DFT results

## ZnScCd<sub>2</sub> [#216]
PET-OMat-S (machine-learned potential) results
longitudinal sound velocity v<sub>l</sub> (polycrystalline): 3.726 km/s
transverse elastic wave velocity in the polycrystal: 1.898 km/s
Debye temperature from elastic constants: 234.2 K

## CuNi<sub>2</sub>Ta [#119]
HSE06 results
remark: doubtful: it includes the strain energy of another functional's geometry
formation energy per atom: -0.08 eV per atom

## Pb2GeO4 [P1]
DSH+SOC results
calculated direct band gap: 3.226 eV

## InTlBa<sub>2</sub>Br<sub>5</sub>Cl [#1]
optB88-vdW results
directional harmonic mean hole mass ⟨1/m<sub>h</sub>*⟩⁻¹: 1.897 m₀

## Al<sub>5</sub>AgNi<sub>4</sub> [#123]
AM05 results
average DOS within approximately ±0.2 eV of the Fermi level: 0.361 states/eV per atom

## ordered Ge<sub>0.5</sub>Sn<sub>2.5</sub>C [#25]
GGA-PBEsol results
remark: without LO-TO splitting
maximum zone-center phonon frequency (no LO-TO splitting): 643 cm-1

## CdHgZn4S6 [P3m1]
GGA-PBEsol results
cell volume per atom: 21.0 Å^3/atom

## delafossite CuScO<sub>2</sub> [#166], +0.5% biaxial strain parallel to (11-20)
optB88-vdW results
remark: without LO-TO splitting
maximum zone-center phonon frequency (no LO-TO splitting): 664 cm-1

## Pt2AuCu [P4/mmm], on the lattice of Ni2AuCu
TPSS results
average DOS within approximately ±0.2 eV of the Fermi level: 0.716 states/eV per atom
avg. Fermi velocity v<sub>F</sub>: 5.097 10⁵ m/s

## ZnCoSr<sub>2</sub>O<sub>2</sub>Se<sub>2</sub> [#156]
SevenNet-0 (machine-learned potential) results
remark: not the ground state
cell volume per atom: 21.4 Å^3/atom

## mercuric bromide [#156]
r2SCAN+rVV10 results
formation energy per atom: -0.73 eV per atom
lab value: HgBr2 (orthorhombic, Cmc21): formation enthalpy -170.7 kJ/mol (298.15 K)

## AgCuBa<sub>2</sub>O<sub>8</sub> [#1]
r²SCAN results
remark: doubtful: two programs disagree under PBEsol
conduction-band effective mass: 2.38 m₀

## MgCd5Se4Te2 [P31m]
r²SCAN results
frequency of the lowest Γ-point optical mode (negative values denote imaginary frequencies): 33.85 cm-1
isotropic average of the lattice thermal conductivity tensor at 300 K: 3.412 W/mK
κ<sub>lat</sub> ⊥ c at 300 K: 3.425 W/mK
mean κ<sub>lat</sub> of the monoisotopic crystal at T = 300 K: 3.454 W/mK

## Rh<sub>3</sub>Si [#140]
RPA@r2SCAN results
remark: doubtful: it includes the strain energy of another functional's geometry
formation energy per atom: -0.46 eV per atom

## Be2SnSiAs4 [I-4], +1.6% biaxial strain in the (110) plane
GW (G0W0 from r2SCAN) results
calculated electronic band gap: 1.27 eV

## BiLiS<sub>2</sub> [#166]
HISS results
calculated electronic band gap: 2.23 eV

## PtGeS [#29]
r²SCAN results
cell volume per atom: 17.1 Å^3/atom

## GaInNAs [#160], ε<sub>biax</sub> = -3% in the (0001) plane, all other strains zero
MACE-MPA-0 (machine-learned potential) results
E(ε) − E(0): 18.19 meV/atom
average of the two in-plane principal stresses (tension taken as positive): -5.223 GPa

## K2TeO4 [I4/mmm]
SCAN+rVV10 results
cell volume per atom: 14.7 Å^3/atom
lab value: K2TeO4 (Pnma): volume 18.52 Å³/atom (diffraction)

## Ga<sub>2</sub>ZnSeS<sub>3</sub> [#8]
r²SCAN results
unit-cell edge length a: 7.397 angstrom
b lattice parameter: 7.482 angstrom
c-axis length: 6.555 angstrom
crystal density: 4.172 g/cm³
average nearest-neighbor distance: 2.317 angstrom
β (conventional cell): 123.5 deg

## Sc2AlF9 [P-3m1], -2.4% biaxial strain in the (0001) plane, other dimensions held
DD-r2SCANH results
calculated direct band gap: 13.79 eV

## Sb2SO6 [C2/c]
AM05 results
remark: doubtful: it includes the strain energy of another functional's geometry
formation energy per atom: -1.27 eV per atom

## ordered Sc<sub>0.875</sub>Al<sub>0.125</sub>N [#139]
r²SCAN results
remark: without LO-TO splitting
maximum zone-center phonon frequency (no LO-TO splitting): 685 cm-1

## AlPt<sub>2</sub>Zr<sub>2</sub>Sb [#122]
r2SCAN+rVV10 results
calculated electronic band gap: 1.24 eV

## RuZr<sub>2</sub>Ti [#139]
PET-MAD-S 1.6 (machine-learned potential) results
C44: 59.64 GPa
VRH Poisson's ratio: 0.298
longitudinal sound velocity v<sub>l</sub> (polycrystalline): 4.900 km/s
transverse elastic wave velocity in the polycrystal: 2.626 km/s
Debye temperature from elastic constants: 327.3 K

## PbSnSTe [P2/m]
r²SCAN results
formation energy per atom: -0.44 eV per atom

## magnesium molybdate [#141]
r²SCAN results
remark: doubtful: it includes the strain energy of another functional's geometry
ΔE relative to Cmcm: 80.15 meV/atom

## Re2 S3 Te1 [Pm]
HSE06+D3(BJ) results
remark: without LO-TO splitting
maximum zone-center phonon frequency (no LO-TO splitting): 431 cm-1

## ordered CdSe<sub>0.8</sub>Te<sub>0.2</sub> [#166]
PET-MAD-S 1.6 (machine-learned potential) results
remark: without LO-TO splitting
maximum zone-center phonon frequency (no LO-TO splitting): 162 cm-1

## wurtzite magnesium telluride [#186], [11-20]–[0001] shear strain: +3%
PET-OMat-S (machine-learned potential) results
isotropic average of the lattice thermal conductivity tensor at 300 K: 11.19 W/mK
κ<sub>lat</sub> ⊥ c at 300 K: 10.75 W/mK
lattice thermal conductivity in the c direction at 300 K: 12.08 W/mK
mean κ<sub>lat</sub> of the monoisotopic crystal at T = 300 K: 11.63 W/mK

## ordered Cd<sub>0.2</sub>Zn<sub>0.8</sub>O [#160]
MACE-MPA-0 (machine-learned potential) results
remark: without LO-TO splitting
maximum zone-center phonon frequency (no LO-TO splitting): 547 cm-1

## Hg<sub>5</sub>CdS<sub>4</sub>Se<sub>2</sub> [#1]
r2SCAN+D3(BJ) results
cell volume per atom: 24.5 Å^3/atom